{"formula": "MgV5O12", "sg": "C2", "xc": "r²SCAN", "energy of formation [eV/atom]": -2.63}
{"formula": "TiS2", "sg": "C2/m", "xc": "r2SCAN+D3(BJ)", "energy of formation [eV/atom]": -1.37, "expt.": "TiS2 (hexagonal, P-3m1): formation enthalpy -407.1 kJ/mol (298 K)"}
{"formula": "MnFe4Ni15", "sg": "P4/mmm, No. 123", "xc": "PET-OMat-S (machine-learned potential)", "energy of formation [eV/atom]": -0.09}
{"formula": "ScInS2", "sg": "R-3m, No. 166", "xc": "RPA@r2SCAN", "energy of formation [eV/atom]": -1.58}
{"formula": "BaMgAu2As2", "sg": "P-3m1, No. 164", "xc": "AM05", "energy of formation [eV/atom]": -0.67}
{"formula": "GaAlBSb3", "sg": "Cm", "case": "P1 order with 57% unlike pairs", "xc": "PET-OMat-S (machine-learned potential)", "energy of formation [eV/atom]": 0.14}
{"formula": "LaSb2", "sg": "Cmmm, No. 65", "xc": "PBEsol", "energy of formation [eV/atom]": -0.90, "expt.": "LaSb2 (Cmce): formation enthalpy -276 kJ/mol, or -0.954 eV/atom (300 K, direct-reaction isoperibol calorimetry)"}
{"formula": "Ta4V2MnFe", "sg": "P4/mmm, No. 123", "xc": "r²SCAN", "remark": "doubtful: it includes the strain energy of another functional's geometry", "energy of formation [eV/atom]": -0.04}
{"formula": "TiNbRu2Co2", "sg": "Imm2, No. 44", "xc": "PET-OMat-S (machine-learned potential)", "energy of formation [eV/atom]": -0.17}
{"formula": "In8As7Sb", "sg": "P-4m2, No. 115", "xc": "LDA", "remark": "doubtful: it includes the strain energy of another functional's geometry", "energy of formation [eV/atom]": -0.20}
{"formula": "HfTiSe4", "sg": "C2, No. 5", "xc": "BEEF-vdW", "remark": "doubtful: it includes the strain energy of another functional's geometry", "energy of formation [eV/atom]": -1.19}
{"formula": "Ti2WAl3", "sg": "Cmmm, No. 65", "xc": "r²SCAN", "energy of formation [eV/atom]": -0.33}
{"formula": "Ti6TaAl5", "sg": "P2/m", "xc": "r2SCAN-L", "remark": "doubtful: it includes the strain energy of another functional's geometry", "energy of formation [eV/atom]": -0.35}
{"formula": "V2Al", "sg": "Fmmm", "xc": "AM05", "energy of formation [eV/atom]": -0.15}
{"formula": "AgCuS", "sg": "Cmcm, No. 63", "xc": "PBEsol", "energy of formation [eV/atom]": -0.11}
{"formula": "NaF5", "sg": "I4_1/amd, No. 141", "xc": "r2SCAN+D3(BJ)", "remark": "doubtful: it includes the strain energy of another functional's geometry", "energy of formation [eV/atom]": -0.86}